At the hybrid DFT (HSE06) level, Y3O3S (R-3) shows a theoretical band gap of 1.39 eV.
At the DFT (r2SCAN) level, Nb4Ir5In (P4/mmm) shows an interband ε2 (3 eV) of 22 and an interband ε2 (5 eV) of 14.
At the DFT (r2SCAN) level, Ti3Mn2Co (P4/mmm) shows a Curie Weiss temperature of 692 K.
According to DFT (r2SCAN), CrPdPt2 (P4/mmm) has a permittivity at 633 nm (ε1) of -9.9 and a permittivity at 633 nm (ε2) of 17.
At the DFT (r2SCAN) level, K2RhO2F (P-3m1) shows an energy above hull of 51 meV/atom, a cohesive energy of 4.06 eV/atom and a density of 4.63 g/cm³.
At the DFT (r2SCAN) level, NaLi6TaO6 (R-3m) shows an electrons per atom (filled shells, Ta 5d) of 2.4, a band centre from the valence band top (filled shells, Ta 5d) of -3.32 eV, an electrons per atom (filled shells, O 2p) of 5.2 and a band centre from the valence band top (filled shells, O 2p) of -1.77 eV.
At the DFT (r2SCAN) level, Sc6Ni5Pt (Cmmm) shows an elastic constant (C44) of 52.0 GPa, an elastic constant (C55) of 52.6 GPa and an elastic constant (C66) of 44.6 GPa.
According to DFT (r2SCAN), Ga2TiO5 (P21) has an electrons per atom (filled shells, Ga 4s) of 0.5, a band centre from the valence band top (filled shells, Ga 4s) of -5.55 eV, an electrons per atom (filled shells, Ga 4p) of 0.7, a band centre from the valence band top (filled shells, Ga 4p) of -3.45 eV, an electrons per atom (filled shells, Ti 3d) of 1.9 and a band centre from the valence band top (filled shells, Ti 3d) of -2.81 eV.
At the r2SCAN+rVV10 level, PdInBi (Cmcm) shows a permittivity at 633 nm (ε1) of -10 and a permittivity at 633 nm (ε2) of 24.
According to r2SCAN+rVV10, vanadium dioxyfluoride (Pnma) has a hole mass (along c) of 1.2 m_e and a hole mass (along b) of 3.5 m_e.
According to DFT (r2SCAN), Gd3ZrO (Pm-3m) has an elastic constant (C11) of 95.4 GPa, an elastic constant (C12) of 48.8 GPa and an elastic constant (C44) of 52.9 GPa.
At the r2SCAN+U level, AgCuVO4 (I-4) shows a theoretical band gap of 0.94 eV.
According to DFT (r2SCAN), CaGaSi (P63/mmc) has a states at the Fermi level of 0.32 per eV per atom.
According to r2SCAN+rVV10, orthorhombic cesium lead bromide (Pnma) has a gap slope with pressure of -52.9 meV/GPa, a theoretical gap slope with log volume of 0.96 eV, a theoretical least direct gap slope with log volume of 0.96 eV and a hydrostatic bulk modulus of 18.2 GPa. Experiment gives CsPbBr3 (Pnma) a bulk modulus of 17.5 GPa (orthorhombic perovskite, 300 K, high-pressure synchrotron powder XRD).
According to DFT (r2SCAN), AcCu2GeSi (I4mm) has a states at the Fermi level of 0.29 per eV per atom.
According to DFT (r2SCAN), Au8In3 (C2/m) has a mean Bader basin volume (Au) of 19.6 Å³ and a mean Bader basin volume (In) of 15.6 Å³.
At the DFT (r2SCAN) level, VFe3Ni12 (P4/mmm) shows a field gradient Vzz (V) of 0.59 ×10²¹ V/m², a field gradient's asymmetry (V) of 0.00, a quadrupole coupling size (V) of 0.740 MHz and a highest NQR line (V) of 0.159 MHz.
At the r2SCAN+rVV10 level, La6AsP3Se2 (C2/m) shows a shear modulus of 45.1 GPa, a Young's modulus of 113 GPa, a Poisson ratio of 0.26, a density of 5.72 g/cm³, a hydrostatic bulk modulus of 77.1 GPa and a universal anisotropy index of 1.1.
According to r2SCAN shifted to the HSE06 gap + spin-orbit coupling, CsPbYI6 (P312) has a refractive index at 589 nm (across c) of 2.19 and a refractive index at 589 nm (along c) of 2.11.
At the DFT (r2SCAN) level, Ca7Sb3O2 (I4/mmm) shows an elastic constant (C11) of 103 GPa, an elastic constant (C12) of 34.4 GPa, an elastic constant (C13) of 39.3 GPa, an elastic constant (C33) of 64.2 GPa, an elastic constant (C44) of 35.8 GPa and an elastic constant (C66) of 45.9 GPa.
At the DFT (r2SCAN) level, Cs2Li2PuO6 (R-3m) shows a field gradient Vzz (Cs) of 3.00 ×10²¹ V/m², a field gradient's asymmetry (Cs) of 0.00, a quadrupole coupling size (Cs) of 0.249 MHz, a highest NQR line (Cs) of 0.053 MHz, a field gradient Vzz (Li) of 0.42 ×10²¹ V/m² and a field gradient's asymmetry (Li) of 0.00.
At the DFT (r2SCAN) level, Y12Pd6Al (Im-3) shows an interband ε2 (0.5 eV) of 57, an interband ε2 (0.75 eV) of 43, an interband ε2 (1 eV) of 44, an interband ε2 (1.25 eV) of 38, an interband ε2 (1.5 eV) of 25 and an interband ε2 (2 eV) of 18.
According to r2SCAN+rVV10 shifted to the HSE06 gap, C5H6LiN3O3 (P21/c) has a refractive index at long wavelengths of 1.81, an electronic permittivity of 3.26, a refractive index at 589 nm of 1.87, a birefringence at long wavelengths of 0.346, a birefringence at 589 nm of 0.416 and a Abbe number of 15.
At the DFT (r2SCAN) level, ZnIn2GaSn2 (Ibam) shows a nearest neighbours (Zn–Sn) of 2.83 Å, a nearest neighbours (Ga–Sn) of 2.93 Å and a nearest neighbours (In–Sn) of 3.15 Å.